First-principles data

Within DFT-r2SCAN, YNi4Cd (F-43m, no. 216) (+0.5% biaxial strain parallel to (001)) is found to have a mass density of 8.510 g cm⁻³, a mean NN distance of 2.587 Å, a shortest Y–X distance (X in the first shell) of 2.885 Å, a maximum first-shell Y–neighbour separation r_max of 3.023 Å and an out-of-plane strain ε⊥ for the (001) orientation of -0.497 %.
Within DFT-r2SCAN, CuNbS3 (C2/m, no. 12) is found to have a mass density of 4.077 g cm⁻³, a mean NN distance of 2.217 Å, a lattice parameter a of 11.87 Å, a b of 10.53 Å, a c of 6.689 Å and a conventional unit-cell parameter β of 99.98 deg.
Co3Ni5Sn4 (P3m1, no. 156) was studied in DFT-r2SCAN, where its mass density equals 9.514 g cm⁻³, its mean NN distance equals 2.506 Å, its lattice parameter a equals 4.275 Å, its c equals 10.42 Å and its mean bond length between the Sn site and its 11 nearest neighbours equals 2.669 Å.
Within DFT-PBEsol, ZnGd3O (R-3m, no. 166) is found to have a mass density of 8.797 g cm⁻³, a mean NN distance of 2.548 Å, a lattice parameter a of 6.646 Å, a c of 8.189 Å and a mean bond length between the Zn site and its 12 nearest neighbours of 3.330 Å.
Within DFT-r2SCAN, Ti3FeO6 (Cmc21, no. 36) is found to have a mass density of 5.048 g cm⁻³, a mean NN distance of 1.996 Å, a lattice parameter a of 7.888 Å, a b of 9.760 Å, a c of 5.050 Å and a mean bond length between the Ti site and its 7 nearest neighbours of 2.083 Å.
Y4HfAu5 (P4/mmm, no. 123) was studied in DFT-r2SCAN, where its mass density equals 11.32 g cm⁻³, its mean NN distance equals 3.032 Å, its lattice parameter a equals 3.541 Å, its c equals 17.77 Å and its mean first-shell distance at the Au site equals 3.248 Å.
Within DFT-r2SCAN, Mg2Cd2ZnS5 (R3m, no. 160) is found to have a mass density of 4.501 g cm⁻³, a mean NN distance of 2.615 Å, a lattice parameter a of 3.730 Å, a c of 45.84 Å and a mean bond length between the S site and its 6 nearest neighbours of 2.642 Å.
W3AlN4 (Fmm2, no. 42) was studied in DFT-r2SCAN, where its mass density equals 13.31 g cm⁻³, its mean NN distance equals 2.120 Å, its lattice parameter a equals 5.717 Å, its b equals 11.20 Å, its c equals 9.884 Å and its mean bond length between the Al site and its 6 nearest neighbours equals 2.141 Å.
SnAl2GeP4 (Fmm2, no. 42) was studied in DFT-r2SCAN, where its mass density equals 3.603 g cm⁻³, its mean NN distance equals 2.377 Å, its lattice parameter a equals 7.713 Å, its b equals 9.126 Å, its c equals 9.669 Å and its mean bond length between the Al site and its 4 nearest neighbours equals 2.430 Å.
Within r2SCAN+D3(BJ), V3TaS2Se4Te2 (P3m1, no. 156) is found to have a mass density of 6.278 g cm⁻³, a mean NN distance of 2.510 Å, a lattice parameter a of 3.395 Å, a c of 51.36 Å and a mean bond length between the V site and its 6 nearest neighbours of 2.524 Å.
CdGa4P4Se (R3m) was studied in DFT-r2SCAN, where its mass density equals 4.560 g cm⁻³, its mean NN distance equals 2.391 Å, its lattice parameter a equals 3.905 Å, its c equals 49.15 Å and its mean bond length between the Ga site and its 4 nearest neighbours equals 2.379 Å.
Ba2MgN2 (I4/mmm, no. 139) was studied in DFT-r2SCAN, where its mass density equals 4.577 g cm⁻³, its mean NN distance equals 2.259 Å, its lattice parameter a equals 4.133 Å, its c equals 13.89 Å and its mean bond length between the Mg site and its 2 nearest neighbours equals 1.956 Å.
Within HSE06+D3, C6H3I3 (C2/c) is found to have a mass density of 3.119 g cm⁻³, a mean NN distance of 1.410 Å, a lattice parameter a of 10.40 Å, a b of 12.60 Å, a c of 7.408 Å and a conventional unit-cell parameter β of 89.14 deg.
As measured, PtZr (Pm-3m) has a = 3.31 Å (diffraction). Within DFT-r2SCAN, CsCl-type PtZr is found to have a mass density of 12.74 g cm⁻³, a mean NN distance of 2.894 Å, a lattice parameter a of 3.342 Å and a mean bond length between the Pt site and its 8 nearest neighbours of 2.894 Å.
Measurements on RuAl2 (Fddd) find a density of 6.206 g/cm³ (X-ray). Within DFT-r2SCAN, RuAl2 (Cmcm, no. 63) is found to have a mass density of 6.241 g cm⁻³, a mean NN distance of 2.568 Å, a lattice parameter a of 3.143 Å, a b of 12.68 Å, a c of 4.141 Å and a shortest interatomic distance involving Ru of 2.548 Å.
Ru2CoPt4Al (P4/mmm, no. 123) was studied in DFT-r2SCAN (remark: not the ground state), where its mass density equals 15.59 g cm⁻³, its mean NN distance equals 2.698 Å, its lattice parameter a equals 3.815 Å, its c equals 7.818 Å and its mean bond length between the Al site and its 12 nearest neighbours equals 2.729 Å.
Within DFT-HSE06, In2TiBr2I4 (C2/m, no. 12) is found to have a mass density of 4.655 g cm⁻³, a mean NN distance of 2.812 Å, a lattice parameter a of 13.20 Å, a b of 7.979 Å, a c of 8.032 Å and a conventional unit-cell parameter β of 127.1 deg.
Within DFT-PBEsol, CoPt2Zn (P4mm) is found to have a mass density of 15.91 g cm⁻³, a mean NN distance of 2.571 Å, a lattice parameter a of 2.735 Å, a c of 7.179 Å and a mean bond length between the Pt site and its 12 nearest neighbours of 2.719 Å.
CoAu3Sn4 (P-3m1) was studied in DFT-r2SCAN, where its mass density equals 11.11 g cm⁻³, its mean NN distance equals 2.694 Å, its lattice parameter a equals 4.181 Å, its c equals 11.10 Å and its mean bond length between the Au site and its 8 nearest neighbours equals 2.840 Å.
Within DFT-PBEsol, Ta6CuP2 (P-62m, no. 189) is found to have a mass density of 14.38 g cm⁻³, a mean NN distance of 2.563 Å, a lattice parameter a of 6.790 Å, a c of 3.502 Å and a mean first-shell distance at the Ta site of 2.836 Å.
Within DFT-r2SCAN, Ba6AlSbAs (P-6) is found to have a mass density of 4.704 g cm⁻³, a mean NN distance of 3.478 Å, a lattice parameter a of 8.942 Å, a c of 5.340 Å and a mean bond length between the As site and its 9 nearest neighbours of 3.590 Å.
Within r2SCAN+rVV10, CuP2MoSe6 (C2/c, no. 15) is found to have a mass density of 5.063 g cm⁻³, a mean NN distance of 2.275 Å, a lattice parameter a of 6.256 Å, a b of 10.93 Å, a c of 13.52 Å and a conventional unit-cell parameter β of 99.20 deg.
Al5As2Sb3 (R3m) was studied in DFT-r2SCAN, where its mass density equals 4.027 g cm⁻³, its mean NN distance equals 2.547 Å, its lattice parameter a equals 4.229 Å, its c equals 51.91 Å and its mean bond length between the Al site and its 4 nearest neighbours equals 2.594 Å.
C7H6N4O (P-1, no. 2) was studied in rVV10, where its mass density equals 1.472 g cm⁻³, its mean NN distance equals 1.218 Å, its lattice parameter a equals 4.055 Å, its b equals 7.983 Å, its c equals 11.75 Å and its mean bond length between the O site and its 2 nearest neighbours equals 1.401 Å.